First-principles data

RPBE gives AuInSe2 (I4/mcm) a computed band gap of 0.00 eV. MACE-MPA-0 (machine-learned potential) predicts that CsCl-type TiZn (remark: without LO-TO splitting) has a highest zone-center phonon frequency of 221 cm-1. optB88-vdW predicts that hexagonal La1 Se4 V1 (P-6m2, No. 187) has a spin polarisation near the Fermi level of 99.06 % and a largest spin moment on one atom of 2.219 μB. MACE-MPA-0 (machine-learned potential) gives orthorhombic ordered InP0.25As0.5Sb0.25 (Pmm2, No. 25) a formation energy of -0.19 eV/atom. GGA-PBE predicts that hexagonal Co2 Ge2 Pd1 Ru1 (P-6m2, No. 187) has a density of 9.675 g/cm³, a mean distance to the nearest neighbour of 2.480 Å, a lattice constant a of 4.235 Å, a lattice constant c of 5.201 Å and a mean distance from the Ru site to its 11 nearest neighbours of 2.644 Å. GGA-PBEsol predicts that theta-aluminum(III) oxide (C2/m, No. 12) has a lattice constant a of 11.81 Å, a lattice constant b of 2.919 Å, a lattice constant c of 5.635 Å, a density of 3.593 g/cm³, a mean distance to the nearest neighbour of 1.791 Å and a β of the conventional cell of 104.1 °. Experiment gives Al2O3 (C2/m) a = 11.854, b = 2.904, c = 5.622 Å (neutron powder diffraction, on the paper's own axes) and a density of 3.56 g/cm³ (θ, 293 K). PET-OMAD-S (machine-learned potential) gives TiRuNi2Si8 (Cmmm) a volume of 14.1 Å³/atom. GGA-PBEsol predicts that trigonal Au3 Rb1 Se2 (P-3m1, No. 164) (+2.4% biaxial strain in the (0001) plane) has a mean electron effective mass of 0.29 m_e.